Calculated properties

| Compound | Symmetry | Case | Functional | Remark | Result | experiment |
|---|---|---|---|---|---|---|
| 4H-strontium manganite | P6₃/mmc | - | PBEsol | not the ground state | magnetization M 0.60 μB/atom | - |
| sodium cobalt oxide (NaCoO₂) | Pmmn | +1% axial strain in the [001] direction | PBE | - | first-shell Co bond distance (max.) 1.898 Å; avg. transverse strain ε_T -0.281 % | - |
| L12 AuCu₃ | - | (001) biaxial strain, ε = -1.6% | r2SCAN | - | D_calc 12.46 g/cm3; avg. NN distance r_NN 2.601 Å; shortest Au nearest-neighbour distance 2.601 Å; first-shell Au bond distance (max.) 2.651 Å; ε_zz (z normal to the (001) plane) 2.191 % | - |
| corundum vanadium(III) oxide | R-3c | - | MACE-MPA-0 (machine-learned potential) | not the ground state | volume 10.7 A^3/atom | volume 9.88 Å³/atom (diffraction) |
| FePt₃ | P4/mmm | (001) biaxial strain, ε_∥ = +2.25%, ε_⊥ = 0 | MEAM (force field) | - | energy relative to the unstrained structure 23.01 meV/atom; direction-averaged in-plane stress σ_ip (positive for tension) 10.83 GPa | - |
| Br₆GdY | - | 2D form | PBE | - | largest local spin magnetic moment μ_spin 6.767 μ_B | - |
| rock-salt ZrN | Fm-3m | -2.4% uniaxial strain along [110], other dimensions held | LDA | - | electronic density of states near the Fermi level (within about 0.2 eV) 0.314 states/eV per atom; average Fermi velocity 10.46 10⁵ m/s | - |
| Zr4ZnPbC2 | P-6m2 | - | MACE-MPA-0 (machine-learned potential) | - | Voigt–Reuss–Hill shear modulus 57.17 GPa; Young's modulus E in the Hill approximation 145.9 GPa; elastic constant C11 219.8 GPa; elastic constant C12 92.68 GPa; elastic constant C13 58.41 GPa; elastic constant C33 149.1 GPa | - |
| 2H-copper indium oxide | P6₃/mmc | (11-20) biaxial strain, ε = +1.6% | PBE | without LO-TO splitting | highest phonon wavenumber at q = 0 (without LO–TO splitting) 645 cm⁻¹ | unstrained CuInO2 (3-layer polytype, R-3m): highest zone-centre phonon 678 cm⁻¹ (powder, Raman) |
| Al2H3P3O9 | P63/m | - | PBE | - | D_calc 2.423 g/cm3; avg. NN distance r_NN 1.526 Å; unit cell dimension a 8.042 Å; cell parameter along the c axis 7.192 Å; avg. NN distance at the Al site (6 neighbors) 1.916 Å | a = 7.876, c = 7.124 Å (291 K, diffraction) |
| indium phosphide (InP) | - | - | PBE0 | - | calculated band-gap energy 2.01 eV | band gap 1.34 eV (zinc blende, 300 K) |
| AlBiO₆Sc₂ | Cm | - | PBE | - | hole effective mass (harmonic mean over directions) 1.235 m_e | - |